Calculations on Y2ScAlO6 (R-3) (+1.6% uniaxial strain along [0001]) with PBE0 yield a theoretical smallest direct gap of 7.091 eV.
With HSE06, we obtain for rhombohedral ordered Ga₀.₆₂₅Al₀.₃₇₅As (R3m, no. 160) (R3m chemical order, 25% hetero-pairs) a theoretical smallest direct gap of 1.723 eV and an energy relative to the R3m order with 38% unlike pairs of -0.597 meV/atom.
With HSE06+D3, we obtain for orthorhombic C₂Cl₄N₃P (Cmcm, no. 63) (+0.5% equibiaxial strain in (001)) a theoretical smallest direct gap of 4.987 eV and a hole mass (harmonic mean over directions) of 1.905 m_e.
With DD-r2SCANH, we obtain for tetragonal Ag₂LiSbSe₄ (P4̄2m, no. 111) a theoretical smallest direct gap of 2.195 eV.
Calculations on tetragonal AgCsO (I4/mmm, no. 139) with CAM-B3LYP yield a theoretical smallest direct gap of 5.618 eV, a shear modulus (Hill average) of 8.55 GPa, a Young's modulus (Hill average) of 22.90 GPa, an elastic constant C11 of 39.12 GPa, an elastic constant C12 of 16.35 GPa and an elastic constant C13 of 15.91 GPa.
Calculations on CaH2 (Fm-3m) (-1% biaxial strain in the (001) plane) with HSE06 yield a theoretical smallest direct gap of 4.137 eV, an energy relative to the unstrained cell of 1.079 meV/atom and a mean in-plane stress, positive in tension of -1.130 GPa.
Calculations on monoclinic Ge₂HfN₈Si₃ (Cc, no. 9) with GAM yield a theoretical smallest direct gap of 3.193 eV.
Calculations on trigonal Mg₆S₂SeTe₃ (P31m, no. 157) (+1% equibiaxial strain in (0001)) with r2SCAN+D4 yield a theoretical smallest direct gap of 2.279 eV.
With r2SCAN+D3(BJ), we obtain for trigonal B₂C₈HgN₈ (P3̄m1, no. 164) a theoretical smallest direct gap of 5.025 eV.
With GW (G₀W₀@r2SCAN), we obtain for cubic BiBr₆Cs₂In (Fm3̄m, no. 225) (-2% equibiaxial strain in (001)) a theoretical smallest direct gap of 1.373 eV.
Calculations on rhombohedral COS (R3m, no. 160) with HSEsol yield a theoretical smallest direct gap of 6.321 eV.
Calculations on 2H-GaSb with PBEsol (remark: doubtful: the gap is so narrow that the bands may be crossed or inverted) yield a theoretical smallest direct gap of 0.021 eV. Experiment gives GaSb (P63mc) a band gap of 0.84 eV (nanostructure, monochromated valence EELS onset).
With r²SCAN, we obtain for tetragonal ordered PbS₀.₄Se₀.₂Te₀.₄ (I4mm, no. 107) (at a pressure of 4 GPa) a theoretical smallest direct gap of 0.314 eV.
With HSE06, we obtain for monoclinic CCsN (Cc, no. 9) (at a pressure of 0.5 GPa) a theoretical smallest direct gap of 6.595 eV.
With HSE06, we obtain for orthorhombic NbO₄Sc (Cmmm, no. 65) a theoretical smallest direct gap of 3.753 eV and a hole mass (harmonic mean over directions) of 1.923 m_e. Experimentally, NbO4Sc (monoclinic wolframite-type, P2/c) has a band gap of 4.8 eV (powder, UV-vis diffuse reflectance).
With HSE06, we obtain for tetragonal ordered ZnTe₀.₅Se₀.₅ (P4̄m2, no. 115) a theoretical smallest direct gap of 1.979 eV and a hole mass (harmonic mean over directions) of 0.272 m_e. In experiments on ZnTe0.5Se0.5 (alloy, F-43m), the band gap is 2.3 eV.
Calculations on La3Cu3Sb4 (I-43d) with r²SCAN yield a theoretical smallest direct gap of 0.463 eV.
Calculations on tetragonal Be₃Cd₂Te₅ (I4̄m2, no. 119) with HSE06 yield a theoretical smallest direct gap of 2.523 eV and a hole mass (harmonic mean over directions) of 0.290 m_e.
With GW (G₀W₀@PBE), we obtain for cubic F₃KMg (Pm3̄m, no. 221) (same cell size and shape as KCdF₃) a theoretical smallest direct gap of 9.684 eV.
Calculations on NaBiS2 (I41/amd) (+1% uniaxial strain along [110]) with r²SCAN yield a theoretical smallest direct gap of 1.109 eV. As measured, NaBiS2 (alloy, Fm-3m) has a band gap of 1.4 eV (nanostructure, optical absorption).
Calculations on antifluorite Be₂C with MN15-L yield a theoretical smallest direct gap of 5.223 eV.
With HSE06, we obtain for Ag2ZnSnSTe3 (Cm) a theoretical smallest direct gap of 0.437 eV.
Calculations on SrCaZnP2 (Cmc21) with HSE06 yield a theoretical smallest direct gap of 1.878 eV.
Calculations on rhombohedral As₂GeTe₄ (R3̄m, no. 166) with HLE17 yield a theoretical smallest direct gap of 0.521 eV.